Simulation summary

1. Cs2KRhOF5 (I4mm): DFT-r2SCAN site moments (Rh) 0.34 μB, site moments (O) 0.43 μB
2. monoclinic K3Cr2NpS6 (C2/m): DFT-r2SCAN site moments (Cr) 2.97 μB, site moments (Np) 3.50 μB
3. Sr5P2 (C2/c): r²SCAN+rVV10 site moments (P) -0.01 μB
4. rhombohedral Rb3Y3USe8 (R-3m): r²SCAN+rVV10 site moments (U) 2.00 μB
5. hexagonal LaYCo8B2 (P6/mmm): DFT-r2SCAN site moments (La) -0.20 μB, site moments (Y) -0.22 μB, site moments (B) -0.08 μB
6. tetragonal SrY (P4/nmm): DFT-r2SCAN site moments (Sr) -0.06 μB
7. tetragonal NpNBr (P4/nmm): r²SCAN+rVV10 site moments (Np) 2.70 μB, site moments (N) -0.21 μB
8. V3Co2Pt2 (Cmmm): DFT-r2SCAN site moments (Co) -1.48 μB
9. inverse spinel CuFe2O4 (Imma): r²SCAN+U site moments (Cu) 0.63 μB
10. monoclinic Cr2PaMoO8 (C2): r²SCAN+U site moments (Pa) 0.06 μB, site moments (Mo) 0.69 μB
11. monoclinic CePaN2Se (Cm): DFT-r2SCAN site moments (Ce) 0.88 μB, site moments (Pa) 0.03 μB
12. tetragonal PuSb (P4/mmm): r²SCAN+rVV10 site moments (Pu) 5.35 μB, site moments (Sb) -0.13 μB; vs experiment: PuSb (Fm-3m): ordered moment 0.75 μB (for Pu, at a low temperature, by neutron diffraction, on a single crystal)